DFT results

## Ta2Ru5Co in P4/mmm, neutral Co vacancy, 32-atom cell, from the pure elements
r²SCAN+rVV10 results
remark: doubtful: it includes the strain energy of another functional's geometry
E_f: 2.36 eV

## Ca3Pt4Zn7 in P-1, Mg substituting for Zn (next to 3 Pt and 5 Zn), 1 in 14
r2SCAN meta-GGA results
N(E) within ~0.4 eV of EF: 0.365 states/eV per atom

## tetragonal Mg₂PdSn₂ in I4₁/amd, No. 141
N12 results
mean atomic volume: 21.0 Å³/atom

## triclinic Zn₆S₂Te₃Se in P1, No. 1
DFT (PBEsol) results
formation energy per atom: -0.56 eV/atom

## triclinic Cu₂ZrSTe₂ in P1̄, No. 2, neutral Zr antisite on the Cu site (Zr_Cu) (next to 1 Cu, 2 S, 2 Te and 2 Zr), supercell size: 24 atoms, reference: pure elements
HSE06 hybrid DFT results
remark: doubtful: it includes the strain energy of another functional's geometry
E_f: -0.04 eV

## CaY2O2 in I4/mmm
DFT (PBEsol) results
remark: without LO-TO splitting
ω_max(Γ): 517 1/cm

## hexagonal Hf₅ZrO₆ in P6̄, No. 174
SCAN+rVV10 results
formation energy per atom: -2.95 eV/atom

## MoSi7C8 in I-4m2, Bi substituting for Si (site 2 of 2), 1 in 14
DFT-LDA results
N(E) within ~0.4 eV of EF: 0.301 states/eV per atom
M_tot per cell: 0.006 μ_B
largest local spin magnetic moment μ_spin: 0.024 μ_B

## NaCl-type cupric oxide
r2SCAN meta-GGA results
mean atomic volume: 9.2 Å³/atom
experiment: CuO (C2/c): volume = 10.13 Å³/atom (diffraction)

## trigonal Ta₃Nb₂VC₆ in P3m1, No. 156, Sc incorporated on the Ta sublattice (Sc_Ta) (site 2 of 3), 1 in every 12 substituted
MACE-MPA-0 (machine-learned potential) results
substitution energy: -1.03 eV

## Zn2Ge2SbP3 in C2
rSCAN results
calculated electronic band gap: 0.99 eV

## monoclinic CdHgZn₂Te₄ (010) surface in Cm, No. 8, 11.1 Å slab
DFT (PBEsol) results
ionization energy: 5.15 eV

## Ge6SiC in Cm
r2SCAN meta-GGA results
calculated electronic band gap: 0.00 eV

## LaY₂Sc₂, film, in (101) orientation,, ~12 Å thick, indexed on the ordered crystal's axes, outermost Sc replaced by Lu
r2SCAN meta-GGA results
work function: 3.00 eV

## orthorhombic PbBrI (010) surface in Pnma, No. 62, 11.2 Å slab
HSEsol results
ionization energy: 7.16 eV

## Y2TeS in R3m, P substituting for Te, 1 in 13
r2SCAN meta-GGA results
remark: doubtful: the average over energy may be far from the value at the Fermi level itself, and can even change the other way
N(E) within ~0.4 eV of EF: 0.217 states/eV per atom

## orthorhombic Ca₂Rh₄AlSi₃ in C222, No. 21, Sb incorporated on the Si sublattice (Sb_Si) (4-fold site), 1 in every 9 substituted
HSE06 hybrid DFT results
N(E) within ~0.4 eV of EF: 0.321 states/eV per atom

## 1T-titanium disulfide, Se incorporated on the Ti sublattice (Se_Ti), 1 in every 9 substituted
GFN1-xTB (tight binding) results
remark: doubtful: it relaxed to a cell whose proportions differ from the given one's by over 8%
calculated HOMO-LUMO energy gap ΔEHL: 0.000 eV

## tetragonal TaMo₃ in P4/mmm, No. 123, neutral vacant Mo site (Vac_Mo) (next to 4 Mo and 4 Ta), tantalum-rich, 32 atoms/cell
HSE06 hybrid DFT results
remark: doubtful: it includes the strain energy of another functional's geometry
E_f: 4.01 eV

## rhombohedral niobium gallium carbide (Nb₂GaC) in R3̄m, No. 166
r²SCAN+D3(BJ)-ATM results
remark: doubtful: it includes the strain energy of another functional's geometry
formation energy per atom: -0.55 eV/atom

## paramelaconite (Cu₄O₃), Ge incorporated on the O sublattice (Ge_O) (site 2 of 2), Ge doping level: 8.33%
r²SCAN+D3(BJ) results
N(E) within ~0.4 eV of EF: 0.199 states/eV per atom
spin polarization near EF: -31.93 %
M_tot per cell: 5.966 μ_B
largest local spin magnetic moment μ_spin: 0.621 μ_B

## Hf2CuGe2 in C2/m, (100) surface, 8.9 Å film
DFT-LDA results
N(E) within ~0.2 eV of EF: 0.605 states/eV per atom

## Ga₂PAs, film, in (0001) orientation,, around 13 angstroms thick, outermost gallium swapped out for indium
rMGGAC results
remark: doubtful: the run may have ended in a false, metastable or unconverged electronic or spin state
work function: 4.70 eV

## MgAu6Zn5 in C2/m, neutral N interstitial, 24-atom cell, from the pure elements
SCAN+rVV10 results
remark: doubtful: it includes the strain energy of another functional's geometry
E_f: 1.66 eV